With DFT-LDA, we obtain for MoTe2 (space group #187) a theoretical E_gap of 0.7 eV. As measured, MoTe2 (P63/mmc) has a band gap of 0.94 eV (room-temperature photoluminescence). Calculations on La2RuN3 (space group #71) with r²SCAN yield an electronic DOS in a window of about ±0.4 eV centered on the Fermi energy of 0.649 states/eV per atom. With HSE, we obtain for a (001) film of La2Au4Ag3 (about 7 Å thick (on the ordered crystal's own axes), with Zn for the outermost Au) an electronic DOS in a window of about ±0.2 eV centered on the Fermi energy of 0.677 states/eV per atom. Calculations on ordered CsCl0.75Br0.25 (space group #139) with DD-RSH-CAM yield a theoretical largest gap near EF of 7.976 eV and a theoretical energy of the lowest unoccupied state relative to the highest occupied state of 7.976 eV. With BEEF-vdW, we obtain for the (110) surface of Pt5Ge (space group C2/m) (4.5 Å film) a work function of 5.6 eV. Calculations on Pd10ZnCuBi2 (space group #139) with r²SCAN yield a theoretical density of 11.23 g cm⁻³, a ⟨dNN⟩ of 2.738 Å, an a-axis lattice constant of 5.547 Å, a c of 15.49 Å, an average distance d_avg from Zn to the 12 nearest atoms of 2.749 Å and an average distance d_avg from Cu to the 12 nearest atoms of 2.745 Å. With WC, we obtain for a nickel substitutional on aluminum in α-AgAlO2 (1-in-7 replacement) (remark: doubtful: it includes the strain energy of another functional's geometry) a substitution energy of 5.7 eV. Calculations on Pd4Au3Sn2(100) surface (space group #12) (8.4-Å-thick slab) with GGA-PBEsol yield a work function of 4.7 eV. With r2SCAN+SOC, we obtain for the (110) surface of Rb2Cu2HfTe4 (space group C2/m) (11.9 Å film) (remark: doubtful: it includes the strain energy of another functional's geometry) a specific surface energy of 0.3 J/m2. With WC, we obtain for the (100) surface of NiSbAs (space group Pmn21) (9.3 Å film) a work function of 4.7 eV. With r²SCAN, we obtain for Pu4O4ICl3 (space group I4mm) a cell volume per atom of 21 Å3/atom. Calculations on a neutral calcium-on-antimony antisite (site 3 of 3) in Ca2TiPd3Sb4 (space group #115) (30-atom supercell) with r²SCAN yield an electronic DOS in a window of about ±0.4 eV centered on the Fermi energy of 0.407 states/eV per atom, a degree of spin polarisation around EF of 32.47 %, a net spin magnetic moment per cell of 4.224 μB and a largest on-site spin moment of 1.344 μB.